DFT results

Formula	Space group	Case	Theory	Cell volume per atom [Å3/atom]	expt.
Al4Pd2Au	Cmmm	-	GGA-PBEsol	16	-
VSn2S3Se3	R3	+2.4% biaxial strain in the (0001) plane	rev-vdW-DF2	24	-
PbSnSi2O8	P2/m	-	PET-OMAD-S+D3(BJ) (machine-learned potential)	10	-
Si2CGe	P-4m2	at 5 GPa	r2SCAN+D3(BJ)-ATM	14	-
YNbO4	P2/c	at 5 GPa	AM05	12	YNbO4 (C2/c) at ambient pressure: volume = 12.22 Å³/atom (diffraction)
ZnFr4P2	R-3m	-	PET-MAD-S 1.6+D3(BJ) (machine-learned potential)	43	-
half-Heusler CdLiSb	-	-	GGA-PBEsol	24	-
GaB4AsP3Sb	P1	-	r²SCAN	15	-